Q: What does r2SCAN meta-GGA give for Mn₂NiS₄ (space group No. 227)?
A: The formation enthalpy is -0.82 eV/atom.

Task: estimate the r2SCAN+rVV10 result for InScSe₂ (space group No. 166).
Answer: volume per atom 25.1 A^3/atom

Task: estimate the r2SCAN meta-GGA result for PdLaKO₃ (space group No. 71).
Answer: volume per atom 16.5 A^3/atom
In the lab, PdLaKO3 (C2/m) shows a volume of 15.97 Å³/atom (294 K, diffraction).

Task: estimate the r2SCAN+D4 result for Zr₃LiTe₆ (space group No. 164).
Answer: volume per atom 28.8 A^3/atom